Simulation summary

| compound | space group | method | formation energy from the elements [eV/atom] | experimental value |
|---|---|---|---|---|
| NiTe<sub>2</sub> (nickel ditelluride) | R-3m | r²SCAN | -0.2 | NiTe2 (P-3m1): formation enthalpy = -21 kcal/mol (298 K) |
| β-gadolinium dihydride | - | PBE | -0.7 | formation enthalpy = -196.2 kJ/mol (single crystal, 298 K) |
| ZrN (zirconium nitride) | P6<sub>3</sub>/mmc | r²SCAN | -2.0 | ZrN (Fm-3m): formation enthalpy = -365.3 kJ/mol (298 K, NIST-JANAF thermochemical tables) |
| Cs3LaF6 | P21/c | r²SCAN | -3.5 | - |